First-principles data

According to PET-OMAD-S (machine-learned potential), InGa2As2Sb (space group P3m1) has a mean atomic volume of 27 Å3/atom.
According to LAK, a film, in (110) orientation, of HgSe (thickness ≈ 9 Å, Te substituted for the outermost Se) has a VBM depth below vacuum of 4.8 eV.
According to revTPSS, the (11-20) PbSnSe2 surface (space group R-3m) (8.5 Å thick film) has a VBM depth below vacuum of 4.5 eV.
According to PBE, the (11-20) surface of Ti2C (space group R-3m) (4.6 Å film) has an avg. NN distance r_NN of 2.039 Å, a slab thickness between the outermost nuclei of 3.016 Å and a shortest interatomic distance d_min of 2.017 Å.
At the PBE level, the (010) α-SnS surface (space group Pnma) (6.0 Å thick film) shows an electron affinity χ of 4.3 eV. When SnS (Pnma) is measured, the electron affinity is 3.65 eV (single crystal, 300 K, XPS and IPES).
According to PET-OMat-S (machine-learned potential), In4GaP5 (space group R3m) has a C44 of 29.34 GPa.
At the revPBE+D3(BJ) level, In3GaAl2As6 (space group Pm) shows a calculated E_g of 0.3 eV.
At the PBE+D4 level, the (110) zinc blende ZnSe surface (4.0 Å thick film) shows an electron affinity χ of 3.3 eV. When it is measured, the electron affinity is 4.12 eV ((110) face, photoemission ionisation energy minus band gap).
At the PBEsol level, CoRh3Ag2Cu2 (space group P1) shows a D_calc of 10.91 g/cc, an avg. NN distance r_NN of 2.541 Å, a cell parameter a of 4.596 Å, a unit-cell parameter b of 5.370 Å, a c of 5.385 Å and a mean interatomic distance between cobalt and its 12 nearest neighbouring atoms of 2.658 Å.
According to PBE, the (100) CuIn2PS2 surface (space group I-4m2) (8.0 Å thick film) has an electron affinity χ of 4.5 eV.
According to rigid-ion Morse (force field), the (010) Mg3ZnO4 surface (space group C2/m) (6.0 Å thick film) has a surface formation energy of 2.0 J/m2.
At the LDA level, the (10-10) surface of Ge3Si (space group P63mc) (6.9 Å film, hydrogen-capped) shows an electron affinity χ of 3.5 eV.
According to rVV10, the (110) TiAuCu2 surface (space group P4/mmm) (8.9 Å thick film) has an electron work function of 4.7 eV.
According to AM05, the neutral In vacancy in InAlP2 (space group P-4m2) (in-plane strain: -1% biaxial, plane: (001), cell size: 32 atoms, μ_i = μ_i(pure element)) (remark: doubtful: it includes the strain energy of another functional's geometry) has a formation enthalpy of 4.0 eV.
At the r²SCAN level, ZrTiSi4 (space group F222) shows a cell parameter a of 4.954 Å, a unit-cell parameter b of 8.495 Å and a c of 8.762 Å.
At the PBE level, RbKNiF6 (space group F-43m) shows a m_e* of 2.83 m0.
According to PBEsol, Rb4B4Se5S7 (space group P1) has a directionally averaged hole effective mass (harmonic mean) of 1.138 m0 and a ΔH_mix relative to RbBSe3 (P21/c) and RbBS3 (P21/c) of -8.095 meV per atom.
According to rev-vdW-DF2, a sheet of HfTiS2Se2 (space group Pm) (1 layer) has a cleavage energy of 0.4 J/m2.
At the PBE level, the neutral O vacancy (site 2 of 3) in Ta2O5 (space group Pbam) (28-site supercell) shows a mean outward NN displacement Δr around the defect of 0.821 Å and a max. displacement of host atoms of 1.248 Å.
According to WC, MoRh (space group R-3m) ((0001) biaxial strain ε = -1% (a {111} plane of the underlying cubic structure)) has an average DOS within approximately ±0.4 eV of the Fermi level of 0.948 states/eV per atom.
According to PBE, the (100) CuAl6 surface (space group C2/m) (11.2 Å thick film) (remark: doubtful: it includes the strain energy of another functional's geometry) has a surface formation energy of 1.0 J/m2.
At the r2SCAN+rVV10 level, a sheet of Bi2SSeTe (space group R3m) (3 layers) (remark: doubtful) shows a VBM depth below vacuum of 6.0 eV.
At the PBE level, 3R-MoS2 shows a calculated lowest direct bandgap of 1.780 eV.
According to r2SCAN+D3(BJ)-ATM, the (10-10) Pt2Al3 surface (space group P-3m1) (10.9 Å thick film) has an average DOS within approximately ±0.2 eV of the Fermi level of 0.256 states/eV per atom.